Computed values

hexagonal Mo2CGe [P-6m2]; r2SCAN; resistivity ρ at 300 K: 23.5 uOhm cm
trigonal MoHfC [P3m1]; r2SCAN (remark: doubtful); resistivity ρ at 300 K: 134.4 uOhm cm
trigonal Al2CuAg [P3m1]; PBEsol; resistivity ρ at 300 K: 9.3 uOhm cm
Pt2Si [I4/mmm], at 6 GPa; PBEsol; resistivity ρ at 300 K: 4.0 uOhm cm; vs measured: Pt2Si (I4/mmm): resistivity 35.2 μΩ cm (film, 295 K, four-point probe)
B2 ScAg [Pm-3m], +1% uniaxial strain along [001]; r2SCAN; resistivity ρ at 300 K: 19.3 uOhm cm
inverse perovskite InLa3N; r2SCAN; resistivity ρ at 300 K: 40.8 uOhm cm
C54 titanium disilicide, +0.75% uniaxial strain along [010]; PBEsol; resistivity ρ at 300 K: 11.2 uOhm cm; vs measured: unstrained TiSi2 (orthorhombic, Fddd): resistivity 16.9 μΩ cm
epsilon-titanium(II) hydride [I4/mmm], at 7.5 GPa; r2SCAN; resistivity ρ at 300 K: 18.0 uOhm cm; vs measured: TiH2 (Fm-3m) at ambient pressure: resistivity 71 μΩ cm (polycrystal, 298 K, AC impedance at 10 Hz)
tetragonal AuHf2 [I4/mmm], +1.6% biaxial strain in the (001) plane; PBEsol; resistivity ρ at 300 K: 35.2 uOhm cm
Ni3Cu3Sn2 [P-6m2]; PBEsol; resistivity ρ at 300 K: 10.5 uOhm cm
B1 columbium carbide; PBEsol; resistivity ρ at 300 K: 18.0 uOhm cm; vs measured: resistivity 35 μΩ cm (298 K)
hexagonal close-packed elemental magnesium; PBEsol; resistivity ρ at 300 K: 3.8 uOhm cm; vs measured: resistivity 4.45 μΩ cm (99% purity)
hexagonal MoNb3N4 [P-6m2]; PBEsol; resistivity ρ at 300 K: 34.4 uOhm cm
kotulskite (palladium monotelluride) [P63/mmc], at 3 GPa; r2SCAN; resistivity ρ at 300 K: 24.7 uOhm cm; vs measured: PdTe (NiAs-type hexagonal, P63/mmc) at ambient pressure: resistivity 61.7 μΩ cm (single crystal, 300 K, four-probe resistivity)
hexagonal Zn5Sr [P6/mmm]; PBEsol; resistivity ρ at 300 K: 14.1 uOhm cm
tetragonal Ti3HfC4 [P4/mmm]; PBEsol; resistivity ρ at 300 K: 18.4 uOhm cm
B2 GaRu; r2SCAN; resistivity ρ at 300 K: 10.6 uOhm cm
tetragonal TiHfGe2 [P4/mmm]; PBEsol; resistivity ρ at 300 K: 43.1 uOhm cm
tetragonal AgPt [P4/mmm], on the lattice of PtZn; PBEsol; resistivity ρ at 300 K: 3.9 uOhm cm
SrCd [Pm-3m]; PBEsol; resistivity ρ at 300 K: 20.2 uOhm cm
TiNbC2 [P4/mmm], 1 + 1 superlattice; PBEsol; resistivity ρ at 300 K: 16.0 uOhm cm
fcc elemental lithium; r2SCAN; resistivity ρ at 300 K: 8.9 uOhm cm; vs measured: Li (Im-3m): resistivity 8.55 μΩ cm (DC)
trigonal NbZrN [P3m1], on the lattice of ZrWN; r2SCAN; resistivity ρ at 300 K: 23.3 uOhm cm
CsCl-type cobalt monoaluminide; PBEsol; resistivity ρ at 300 K: 3.8 uOhm cm; vs measured: resistivity 14 μΩ cm (295 K)
trigonal MoTaN [P3m1]; PBEsol; resistivity ρ at 300 K: 32.8 uOhm cm
WC-type molybdenum monophosphide; PBEsol; resistivity ρ at 300 K: 10.2 uOhm cm
tetragonal CuCaO2 [P4/mmm]; PBEsol; resistivity ρ at 300 K: 6.3 uOhm cm
TiTaAl2 [P4/mmm]; r2SCAN; resistivity ρ at 300 K: 14.4 uOhm cm
delta′-NbN [P63/mmc]; r2SCAN; resistivity ρ at 300 K: 18.1 uOhm cm; vs measured: NbN (fcc, Fm-3m): resistivity 78 μΩ cm
AlB2-type niobium diboride [P6/mmm]; r2SCAN; resistivity ρ at 300 K: 9.8 uOhm cm; vs measured: resistivity 12 μΩ cm (298 K, probably sintered sample)
C15 TaV2 [Fd-3m], at 6 GPa; r2SCAN (remark: doubtful); resistivity ρ at 300 K: 102.4 uOhm cm
cubic Mo2WNb [Fm-3m]; r2SCAN; resistivity ρ at 300 K: 5.1 uOhm cm